Simulation summary

compound & space group & case & functional & remark & result & lab value \\
\hline
VTa$_{3}$ & #225 & - & GGA-PBEsol & - & atomic volume 16.6 A^3/atom & - \\
Mo$_{2}$Zr Laves phase & - & at 10 gigapascals & r²SCAN & - & EPC constant λ 0.290; electron mean free path at room temperature 10.34 nm & - \\
β-cristobalite silica & #122 & - & GW (G0W0 from PBE) & - & calculated bandgap energy 8.94 eV & SiO2 (phase not stated): band gap = 9.0 eV (300 K) \\
PbTiO3 & P4mm & +2.25% biaxial strain in the (001) plane & r2SCAN0 & - & calculated lowest direct band-gap energy E$_{dir}$ 4.106 eV & - \\
MoWC & #160 & - & PW91 & - & D(E) averaged from about 0.2 eV below to about 0.2 eV above E$_{F}$ 0.487 states/eV per atom; avg. Fermi velocity v$_{F}$ 5.829 10⁵ m/s & - \\
α-rhombohedral boron & - & at 2.5 gigapascals & GGA-PBEsol & - & atomic volume 7.1 A^3/atom & B (R-3m) at ambient pressure: volume = 7.32 Å³/atom (diffraction) \\
γ-copper(I) bromide & - & at 2 gigapascals & GGA-PBEsol & - & a 5.527 angstrom; ρ 5.643 g cm⁻³; nearest-neighbor distance averaged over all atoms 2.393 angstrom; shortest Cu–neighbor distance in the first coordination shell 2.393 angstrom; longest Cu–X distance (X = first-shell neighbor) 2.393 angstrom; change in cell volume -3.259 % & CuBr (F-43m) at ambient pressure: density = 5 g/cm³; CuBr (cubic, F-43m) at ambient pressure: a = 5.68 Å \\
hawleyite (cadmium sulfide) & - & - & PET-OMAD-S (machine-learned potential) & without LO-TO splitting & highest optical phonon frequency at Γ 232 cm-1 & CdS (F-43m): highest zone-centre phonon = 246 cm⁻¹ (film, 4.1 nm, 100 K, in situ resonant Raman) \\